First-principles data

| Compound | Space group | System | Theory | Volume [Å^3/atom] | expt. |
|---|---|---|---|---|---|
| AlB2-type yttrium diboride | - | under an applied pressure of 12 GPa | DFT (PBEsol) | 11.1 | YB2 (P6/mmm) at ambient pressure: volume 11.98 Å³/atom (diffraction) |
| L12 scandium trialuminide | - | - | DFT (LDA) | 16.3 | - |
| diplatinum silicide (Pt2Si) | I4/mmm, No. 139 | (001) plane strained biaxially by +0.5% | DFT (PBE) | 16.0 | unstrained Pt2Si (I4/mmm): volume 15.49 Å³/atom (diffraction) |
| rhombohedral LaAlO3 | R-3c | at 1.5 GPa | DFT (PBEsol) | 10.7 | LaAlO3 (R-3c) at ambient pressure: volume 11.05 Å³/atom (diffraction) |
| osbornite (titanium nitride) | - | uniaxially strained by -1.2% along [110] | MEAM (force field) | 9.5 | unstrained TiN (Fm-3m): volume 9.49 Å³/atom (diffraction) |
| LiBaAs | P-6m2 | at 1.5 GPa | DFT (PBEsol) | 25.5 | - |
| RbBiS2 | R-3m, No. 166 | - | PET-OMat-S (machine-learned potential) | 29.4 | - |
| AlB2-type lutetium diboride | - | - | PET-OMAD-S (machine-learned potential) | 10.9 | volume 11.26 Å³/atom (diffraction) |
| TiMoAl2 | I4/mmm, No. 139 | - | DFT (PBE) | 15.6 | - |
| hexagonal tantalum diboride | - | - | DFT (PBE) | 9.2 | volume 8.98 Å³/atom (diffraction) |
| AuCu3-type YIn3 | - | (001) plane strained biaxially by +1% | PET-OMat-S (machine-learned potential) | 25.5 | unstrained YIn3 (Pm-3m): volume 24.33 Å³/atom (diffraction) |
| cadmium sulphide (CdS) | Cmc2_1, No. 36 | - | Stillinger-Weber (force field) | 24.8 | CdS (F-43m): volume 24.81 Å³/atom (diffraction) |
| K2Li2TeS | Imma, No. 74 | - | PET-OMAD-S (machine-learned potential) | 25.3 | - |
| cristobalite-type boron phosphate | I-4, No. 82 | (001) plane strained biaxially by +1.5% | DFT (r2SCAN) | 10.8 | unstrained BPO4 (I-4): volume 10.38 Å³/atom (diffraction) |
| palladium sulfide (PdS) | P4_2/mmc, No. 131 | - | SCAN | 18.6 | PdS (P42/m): volume 17.07 Å³/atom (diffraction) |
| zinc telluride (ZnTe) | F-43m, No. 216 | - | DFT (PBEsol) | 27.9 | volume 28.22 Å³/atom (diffraction) |